First-principles data

| Compound | Space group | System | Functional | Result | measured |
|---|---|---|---|---|---|
| LuBSe3 | #167 | - | WC | cell volume per atom 23.7 Å3/atom | - |
| ZnSiN2 | R-3m | -1% biaxial strain in the (11-20) plane | PBEsol | GH 139.3 GPa; Young's modulus (Voigt–Reuss–Hill average) 356.7 GPa; strain energy per atom 3.591 meV per atom; mean biaxial stress (tension positive) -6.056 GPa; Poisson's ratio (Voigt–Reuss–Hill average) 0.281 | - |
| CdNaSi | #129 | - | r2SCAN | lowest Γ-point phonon frequency excluding acoustic modes (imaginary reported as negative) 82.87 cm^-1 | - |
| CaF2-type Ga2Pt | - | (110) in-plane biaxial strain of +2% | PBEsol | calculated VBM–CBM gap 0.00 eV | unstrained Ga2Pt (CaF2 type, Fm-3m): band gap 0 eV (a metal, no gap) |
| beta-CsCl | - | - | PBEsol | cell volume per atom 40.9 Å3/atom | volume 43.24 Å³/atom (diffraction) |
| InTa3C | #221 | - | PET-OMAD-S (machine-learned potential) | cell volume per atom 15.8 Å3/atom | - |
| cristobalite-type BAsO4 | - | external pressure of 3 GPa | r2SCAN | cell volume per atom 10.9 Å3/atom | BAsO4 (I-4) at ambient pressure: volume 11.26 Å³/atom (diffraction) |
| B2 AlRu | #221 | external pressure of 3 GPa | PBE | calculated VBM–CBM gap 0.00 eV | AlRu (Pm-3m) at ambient pressure: band gap 0 eV (metallic, no gap) |
| CsCl-type RuSi | #221 | under uniaxial strain of -1.5% in the [110] direction | PBE | lowest Γ-point phonon frequency excluding acoustic modes (imaginary reported as negative) 193.7 cm^-1 | - |
| antifluorite Rb2Se | #225 | (001) in-plane biaxial strain of -2.25% | r2SCAN | calculated smallest direct gap 2.570 eV | - |
| epsilon-TiH2 | - | external pressure of 7.5 GPa | PBEsol | density of states within about 0.2 eV of the Fermi energy 0.316 states/eV per atom; average Fermi velocity 2.864 10⁵ m/s; polarization-averaged intraband plasma energy 3.371 eV; basal-plane Drude plasma energy ħω_p 3.281 eV; intraband plasma frequency ωp (E ∥ c) 3.543 eV; bulk resistivity × MFP, directional mean 14.98 10⁻¹⁶ Ω m² | - |
| AuScGe | #186 | - | PBE | cell volume per atom 19.1 Å3/atom | volume 18.34 Å³/atom (diffraction) |